Formula; Space group; System; Theory; Remark; Result; experimental value
SrAg6Sn2; P4/mmm; -; rev-vdW-DF2; doubtful: it includes the strain energy of another functional's geometry; heat of formation -0.17 eV per atom; -
chalcopyrite zinc germanium diarsenide; -; at 2 GPa; HSE06 hybrid DFT; -; "unit-cell edge length a 5.643 angstrom; unit-cell parameter c 11.11 angstrom; crystal density 5.405 g/cc; mean nearest-neighbour distance 2.425 angstrom; minimum first-shell distance around Zn 2.442 angstrom; maximum distance from Zn to its first-shell neighbors 2.442 angstrom"; ZnGeAs2 (chalcopyrite, I-42d) at ambient pressure: a = 5.67 Å (X-ray diffraction), density 5.32 g/cm³
MgTiFe₄; F-43m, no. 216; -; r2SCAN+rVV10; "doubtful; without LO-TO splitting"; maximum zone-center phonon frequency (no LO-TO splitting) 335 1/cm; -
Cs₂LiBiCl₆; Fm-3m, no. 225; in the unit cell of Cs₂LiInCl₆; HSE06 hybrid DFT; -; theoretical bandgap 4.57 eV; -
ordered HgTe₀.₅S₀.₅; P4/mmm, no. 123; -; SCAN; -; volume per atom 24.2 Å³ per atom; -
Ag2Cu7; Immm; -; DFT (PBEsol); -; lowest optical-branch frequency at the BZ center (negative for an imaginary mode) 58.72 1/cm; -
Pd₃InSn₂; P6₃/mmc, no. 194; -; HSE06 hybrid DFT; doubtful: it includes the strain energy of another functional's geometry; relative energy taking the P6/mmm atomic ordering with 60% unlike-species pairs as zero 65.79 meV/atom; -
Ni₉AuSn₂; P-3m1, no. 164; -; r2SCAN meta-GGA; doubtful: it includes the strain energy of another functional's geometry; heat of formation 0.00 eV per atom; -
UCu₂Si₂; P4/nmm, no. 129; -; MACE-MPA-0 (machine-learned potential); -; volume per atom 15.8 Å³ per atom; UCu2Si2 (I4/mmm): volume 15.75 Å³/atom (diffraction)
Ge₂Sn₂TeSSe₂; Cm, no. 8; -; DFT-LDA; -; theoretical bandgap 0.47 eV; -
Mg3Zn3Se4Te2; P3m1; on the lattice of Mg3Cd3Se4Te2; EV93; -; theoretical min. direct gap 1.173 eV; -
hexagonal tantalum diboride; -; -; vdW-DF-C09; -; volume per atom 9.1 Å³ per atom; volume 8.93 Å³/atom (diffraction)
Rb₂HgF₆; Fm-3m, no. 225; -; DFT (PBEsol); -; mean density of states in a window of roughly ±0.2 eV centred on E_F 0.968 states/eV per atom; -
Sn₂BiScSe₂S₃; Cm, no. 8; (001) biaxial strain, ε_∥ = +3.6%, ε_⊥ = 0; DFT (PBEsol); -; "direction-averaged hole mass m_h (harmonic mean) 0.311 m₀; strain energy 22.02 meV/atom; half-trace of the in-plane stress tensor (compression negative) 3.503 GPa"; -
TiTaIrNi₅; Pmm2, no. 25; -; PET-OMat-S (machine-learned potential); -; "modulus of rigidity (Hill average) 102.7 GPa; Hill Young's modulus E_H 265.8 GPa; ν_H 0.294; aggregate compressional wave velocity V_P 5.455 km s⁻¹; transverse sound velocity v_t of the polycrystalline aggregate 2.949 km s⁻¹; Θ_D (elastic) 421.6 K"; -
SrNa2S2; P-3m1; -; HSE06 hybrid DFT; -; theoretical bandgap 3.91 eV; -
Pt₃Cu₄; R3m, no. 160; -; DFT (PBEsol); -; volume per atom 13.2 Å³ per atom; -
WCoRu₃; Cm, no. 8; +0.5% axial strain in the [001] direction; r2SCAN meta-GGA; -; "mean density of states in a window of roughly ±0.2 eV centred on E_F 0.939 states/eV per atom; strain energy 0.298 meV/atom; σ (uniaxial, tension positive) 1.541 GPa"; -
wurtzite GaAs; P63mc; -; DFT (PBEsol); -; electron effective mass m* 0.03 m₀; GaAs (F-43m): electron mass 0.07 m_e (300 K)
Sr₂MnWO₆; P2₁/c, no. 14; +2.4% equibiaxial strain in (100); DFT (PBEsol); not the ground state; volume per atom 13.0 Å³ per atom; unstrained Sr2MnWO6 (P21/c): volume 12.92 Å³/atom (diffraction)
ScGa2; P6/mmm; -; r2SCAN meta-GGA; -; "crystal density 5.829 g/cc; mean nearest-neighbour distance 2.637 angstrom; unit-cell edge length a 4.276 angstrom; unit-cell parameter c 3.317 angstrom; ⟨d_NN⟩ (Ga site, 3-fold coordination) 2.469 angstrom"; -
LiLa₂FeO₆; R-3, no. 148; +0.75% axial strain in the [0001] direction; WC; not the ground state; maximum site-projected spin moment 2.287 μB; -
Ta₂IrAl₃; P6₃/mmc, no. 194; -; PET-MAD-S 1.6 (machine-learned potential); -; compression modulus 166 GPa; -
ScCrIr₆; P4/mmm, no. 123; in the unit cell of TiCrIr₆; DFT-LDA; -; mean density of states in a window of roughly ±0.2 eV centred on E_F 0.625 states/eV per atom; -
CmCl₃; P6₃/m, no. 176; +1.2% shear, axes [11-20] and [1-100]; HSE06 hybrid DFT; -; net spin moment 1.75 Bohr magnetons per atom; -
C₇H₄Br₂Se; P2₁/m, no. 11; -; HSE06+D3(BJ); -; electron effective mass m* 1.29 m₀; -
lithium metatantalate; Pnma, no. 62; -; DD-r2SCANH; -; theoretical bandgap 4.97 eV; LiTaO3 (R3c): band gap 4.7 eV
CaAgZnSi₂; I-4m2, no. 119; -; HISS; without LO-TO splitting; maximum zone-center phonon frequency (no LO-TO splitting) 474 1/cm; -
ordered Hg₀.₅Zn₀.₅O; R-3m, no. 166; -0.8% equibiaxial strain in (10-10); HSE06 hybrid DFT; doubtful: a label or description may not fit the structure that was computed; theoretical bandgap 2.42 eV; -
C₄H₁₀S; P1, no. 1; -; DFT-LDA; -; theoretical min. direct gap 4.432 eV; -
Ir7Ga3; C2/m; -; GAM; -; mean density of states in a window of roughly ±0.2 eV centred on E_F 1.010 states/eV per atom; -
CuSn; I4/mmm; -; BEEF-vdW; -; "mean density of states in a window of roughly ±0.2 eV centred on E_F 0.352 states/eV per atom; mean carrier speed at the Fermi energy 10.31 10⁵ m/s"; -